Calculated properties

Q: What does r2SCAN+U and HSE06 give for Y₂FeSbO₇ (space group Imma)?
A: The static εr is 21.8.

Q: What does r²SCAN give for SiN2 (space group Pa-3)?
A: The static εr is 10.7.

Task: estimate the r2SCAN+U and HSE06 result for Y₂CoCrO₆ (space group P2₁/c).
Answer: static εr 15.0

Q: What does r2SCAN and r2SCAN+rVV10 give for Au₃NbTe₄ (space group P4̄3m)?
A: The static εr is 11.1.

Q: What does r2SCAN+U and HSE06 give for CsVO(PO₄) (space group P2₁2₁2₁)?
A: The static εr is 5.4.

As measured, Sr2AlNbO6 (Fm-3m) has a static permittivity of 18.7 (polycrystal, 90 K, capacitance bridge).
Q: What does r²SCAN give for Sr2AlNbO6 (space group Fm-3m)?
A: The static εr is 25.7.

Task: estimate the r²SCAN result for LiSr₃Be₃(BO₃)₃F₄ (space group R3m).
Answer: static εr 7.5

Q: What does r²SCAN give for SrGeOS (space group Pbcm)?
A: The static εr is 9.8.